Compound, Space group, Case, Method, Remark, Result, measured
InGa4NAs4, R3m, "Cd substituting for Ga (site 1 of 4), 1 in 16", DFT (r2SCAN), doubtful, total magnetic moment per cell 0.419 μB; largest atomic spin magnetic moment 0.043 μB, -
triclinic CuWO4, P-1, "Ag substituting for W, 1 in 4", DFT (r2SCAN), not the ground state, length of lattice vector a 4.608 Å; b lattice parameter 4.941 Å; length of lattice vector c 5.751 Å; mean distance between the dopant and its 6 nearest neighbours 2.068 Å; volumetric strain based on volume per atom -2.558 %, -
Al6AsPSb4, P1, -, DFT (r2SCAN), -, length of lattice vector a 4.223 Å; b lattice parameter 8.463 Å; length of lattice vector c 9.421 Å, -
CuRh2Sc4Zn, R-3m, "neutral missing zinc atom, 32-atom cell, from the pure elements", BEEF-vdW, doubtful: it includes the strain energy of another functional's geometry, E_form 0.92 eV, -
inverse Heusler Mn2FeAl, F-43m, "(110) surface, 8.0 Å film", MACE-MPA-0 (machine-learned potential), -, surface energy per unit area 2.05 J/m², -
InS, I4/mcm, -, DFT (PBEsol), -, V/N 24.2 Å³/atom, InS (Pnnm): volume 23.29 Å³/atom (diffraction)
CoCsF3, P63/mmc, -, SevenNet-0 (machine-learned potential), -, V/N 19.5 Å³/atom, CoCsF3 (R-3m): volume 16.69 Å³/atom (diffraction)
B2CNi2Yb, I4/mmm, "germanium substitutional on carbon, 1 in 5", hybrid DFT (HSE06), -, ΔE_sub 2.16 eV, -
MgCd4SeTe4, Cm, "(010) surface, 6.8 Å film", DFT-LDA, doubtful: it includes the strain energy of another functional's geometry, surface energy per unit area 0.45 J/m², -
Al6Co2Ni3Ru, P2/m, -, PBEsol+DMFT, -, largest long-lived d-shell local moment in the paramagnetic state 0.245 μB; largest instantaneous d-shell magnetic moment 1.336 μB, -
FeNiPt2, P4/mmm, "neutral missing nickel atom, 32-atom cell", DFT (PBEsol), -, "near-Fermi-level density of states (DOS, window half-width ≈ 0.4 eV) 0.900 states/eV per atom; spin polarisation near the Fermi level -49.50 %; total magnetic moment per cell 37.38 μB; largest atomic spin magnetic moment 3.215 μB", -
Cu2PdY3, P4/mmm, -, DFT (r2SCAN), -, "near-Fermi-level density of states (DOS, window half-width ≈ 0.4 eV) 0.664 states/eV per atom", -
Al3As3In2P2, Cm, "tellurium substitutional on phosphorus (next to 4 Al), 1 in 6", LAK, doubtful: it includes the strain energy of another functional's geometry, ΔE_sub 1.63 eV, -
NaAuO2, Cmcm, "(100) surface, 7.2 Å film", hybrid DFT (HSE06), -, surface energy per unit area 0.20 J/m², -
LaNbO4, Cmc21, "(010) surface, 14.6 Å film", DFT (r2SCAN), -, EA 3.19 eV, -
AlPd2Sc4, R-3m, "neutral aluminum interstitial, 28-atom cell", WC, -, "near-Fermi-level density of states (DOS, window half-width ≈ 0.4 eV) 0.861 states/eV per atom", -
(11-20) SSc2Se surface, R3m, 5.5 Å film, DFT (PBEsol), -, "near-Fermi-level density of states (DOS, window half-width ≈ 0.2 eV) 0.669 states/eV per atom", -
C8Si5W3, Cm, -, WC, -, "near-Fermi-level density of states (DOS, window half-width ≈ 0.4 eV) 0.221 states/eV per atom", -
LuPb2, I4/mmm, "(101) surface, 10.9 Å film", DFT (r2SCAN), -, work function 3.76 eV, -
RuNi7, Fm-3m, -, PBEsol+DMFT, -, largest long-lived d-shell local moment in the paramagnetic state 0.435 μB; largest instantaneous d-shell magnetic moment 1.590 μB, -
NbW2Mo8, C2/m, "(100) surface, 16.8 Å film", DFT (r2SCAN), -, mean nearest-neighbour (NN) spacing 2.627 Å; extent of the slab's atomic coordinates along the surface normal 15.96 Å; smallest interatomic separation 2.410 Å, -
HfZrSSe3, Cm, "sheet, 2 layers", HSE06+D3, doubtful, EA 5.01 eV, -
BrI2PZn3, Pm, -, DFT (r2SCAN), -, calculated maximum gap around the Fermi energy 2.205 eV; calculated E_gap (HOMO-LUMO) 2.205 eV, -
AlB2-type TiB2, P6/mmm, "Ru substituting for Ti, 1 in 8", OFR2, -, "near-Fermi-level density of states (DOS, window half-width ≈ 0.4 eV) 0.252 states/eV per atom", -
SiTa2, I4/mcm, "platinum substitutional on tantalum, 1 in 16", hybrid DFT (HSE06), -, "near-Fermi-level density of states (DOS, window half-width ≈ 0.4 eV) 0.416 states/eV per atom", -
MoReSe4, Pmmn, "atomically thin sheet, 2 layers", HSE06+D3(BJ), -, calculated electronic band gap 0.00 eV, -
Cu3Se2Tl, -, "(100)-oriented film, about 14 Å thick, with Te for the outermost Se", hybrid DFT (HSE06), doubtful: this k-mesh is coarse for a metal, work function 3.88 eV, -
6H-SZn, P63mc, -, hybrid DFT (HSE06), -, calculated maximum gap around the Fermi energy 3.428 eV; calculated E_gap (HOMO-LUMO) 3.428 eV, band gap 3.84 eV (6H)
CSiV3, Cmcm, -, DFT (PBEsol), -, "near-Fermi-level density of states (DOS, window half-width ≈ 0.4 eV) 0.623 states/eV per atom", -
Ge7S2SeTe4, Cm, "neutral tellurium interstitial, 42-atom cell, from the pure elements", DFT (PBEsol), -, E_form 2.13 eV, -
CuLaRhZn, R3m, "neutral missing copper atom, 32-atom cell", DFT (r2SCAN), -, "near-Fermi-level density of states (DOS, window half-width ≈ 0.4 eV) 0.471 states/eV per atom", -
Sr2TiO3F2, P4/nmm, -, BEEF-vdW, -, electron band mass 0.89 m_e, -